First-principles data

- InAl2P2As(100) (space group Imm2), 4.0 Å thick film: DFT (PBEsol) surface formation energy 0.67 J/m2
- N-phase NaNbO3(11-20), 8.1 Å thick film: PBE0@PBE theoretical E_g^dir 5.543 eV; vs experiment: bulk NaNbO3 (Pbcm): smallest direct gap 4.45 eV (295 K, spectroscopic ellipsometry)
- FeB-type TiSi(001), 5.0 Å thick film: DFT (PBE) surface formation energy 2.36 J/m2
- Pb3GeSn2(010) (space group Imm2), 7.0 Å thick film: DFT (r2SCAN) (remark: doubtful: it includes the strain energy of another functional's geometry) surface formation energy 0.53 J/m2